First-principles data

Crystal & Symmetry & System & Method & Remark & Result & experiment \\
\hline
SnZnSe₂ & No. 166 & - & DFT (PBE) & without LO-TO splitting & ω_max(Γ) 148 cm⁻¹ & - \\
NiWO₄ & No. 13 & +3% [100] uniaxial strain & r2SCAN meta-GGA & not the ground state; without LO-TO splitting & ω_max(Γ) 865 cm⁻¹ & unstrained NiWO4 (wolframite, monoclinic, P2/c): highest zone-centre phonon = 891 cm⁻¹ (powder, Raman) \\
δ-TiH₂ & - & - & WC & - & density of states within about 0.2 eV of the Fermi energy 0.579 states/eV per atom; mean Fermi velocity ⟨v_F⟩ 1.916 10⁵ m/s & - \\
Ga₂S₂Te & No. 109 & (001) plane strained biaxially by +2.4%, remaining dimensions unchanged & DFT (PBEsol) & - & average in-plane normal stress (+ tensile, − compressive) 1.566 GPa & - \\
HfSSe & C2/m & at 1.5 GPa & rev-vdW-DF2 & without LO-TO splitting & ω_max(Γ) 309 cm⁻¹ & - \\
ScRe₆Ge₆ & No. 191 & - & MACE-MPA-0 (machine-learned potential) & - & mean atomic volume 16.0 Å^3/atom & - \\
bcc Ni & - & - & DFT (PBE) & - & mean atomic volume 11.0 Å^3/atom & Ni (Fm-3m): volume = 10.94 Å³/atom (293 K, diffraction) \\
Ga & No. 64 & (100) in-plane biaxial strain of +1% & DFT (PBEsol) & doubtful: the k-mesh, or the interpolation on it, may be too coarse & strain energy per atom 0.833 meV atom⁻¹; average in-plane normal stress (+ tensile, − compressive) 0.648 GPa & - \\
ordered GaTe₀.₅Se₀.₅ & No. 160 & at p = 3 GPa & MACE-MPA-0+D3(BJ) (machine-learned potential) & without LO-TO splitting & ω_max(Γ) 290 cm⁻¹ & - \\
CdTe & - & - & DFT (PBE) & - & E − E_rocksalt -179.9 meV atom⁻¹ & - \\
Mo2SeS3 & - & sheet, -1.6% uniaxial strain along a shortest lattice vector & DFT (PBEsol) & - & a-axis length 6.235 angstrom; b 11.02 angstrom; ⟨d_NN⟩ 2.403 angstrom; thickness excluding van der Waals radii 3.453 angstrom; shortest Se nearest-neighbour distance 2.509 angstrom; distance from Se to its farthest first-shell neighbor 2.523 angstrom & - \\
In4Ga2N3As3 & Cm & - & DFT (PBEsol) & - & formation enthalpy 0.01 eV per atom & - \\
Co₃PdMn₂ & No. 156 & - & RPBE & - & net magnetization 0.92 μB/atom & - \\
PdAuAgBi & No. 166 & at p = 20 GPa & r2SCAN meta-GGA & - & density of states within about 0.2 eV of the Fermi energy 0.248 states/eV per atom & - \\
CaGa4O7 & C2/c & - & DFT (PBE) & - & shortest Ca nearest-neighbour distance 2.321 angstrom; distance from Ca to its farthest first-shell neighbor 2.357 angstrom & - \\
CdIn₂GeO₄ & No. 164 & - & r2SCAN+rVV10 & - & formation enthalpy -1.05 eV per atom & - \\